First-principles data

formula  symmetry  system  method  remark  result  measured
SnGe3O8  C2  -  HSE06@PBE  -  theoretical band gap 4.71 eV  -
ZnCdHg2S3Se  Pmm2  -  PBEsol+D3(BJ)  doubtful: it includes the strain energy of another functional's geometry  energy of mixing from Cd2Hg2S3Se and Zn2Hg2S3Se in the Pmm2 structure 2.220 meV/atom  -
LaRu$_{3}$SiSb (11$\bar{2}$0) surface  P$\bar{6}$m2, no. 187  t$_{film}$ = 11.5 Å  GGA-PBEsol  -  surface energy 1.64 J/m²  -
W$_{2}$MoSi$_{6}$  C222, no. 21  -  WC  doubtful: it includes the strain energy of another functional's geometry  formation energy -0.40 eV per atom  -
LiSbTe$_{2}$ (10$\bar{1}$0) surface  P$\bar{3}$m1, no. 164  t$_{film}$ = 7.4 Å  HSE  -  theoretical band gap 1.54 eV  -
TaVO5  P21/m  (010) surface, 9.4 Å film  HSE  -  theoretical band gap 2.64 eV  -
zinc-blende ZnS (110) surface  F$\bar{4}$3m, no. 216  t$_{film}$ = 15.2 Å  GGA-PBEsol  -  electron affinity 3.76 eV  electron affinity 3.8 eV ((110) face, photoemission ionisation energy minus band gap)
Ta$_{6}$C$_{2}$N  P312, no. 149  neutral C vacancy ($\mathrm{V_{C}}$) (site 2 of 2), relative to the pure elements, supercell of 27 atoms  PW91  doubtful: it includes the strain energy of another functional's geometry  formation energy 2.33 eV  -
Co  Fm-3m  (001) surface, 15.6 Å film  GGA-PBEsol  -  work function 4.80 eV  Co (fcc, Fm-3m): work function 5 eV
CaMg$_{2}$Bi$_{2}$ (0001) surface  P$\bar{3}$m1, no. 164  t$_{film}$ = 22.8 Å  GGA-PBEsol  -  ionization potential 3.76 eV  -
hexagonal close-packed Ni (10$\bar{1}$0) surface  -  t$_{film}$ = 4.3 Å  GGA-PBE  -  theoretical band gap 0.00 eV  bulk Ni (phase not stated): band gap 0 eV (a metal, no gap)
Ga$_{10}$AlInP$_{10}$As$_{2}$  P1, no. 1  -  SevenNet-l3i5+D3(BJ) (machine-learned potential)  -  formation energy -0.23 eV per atom  -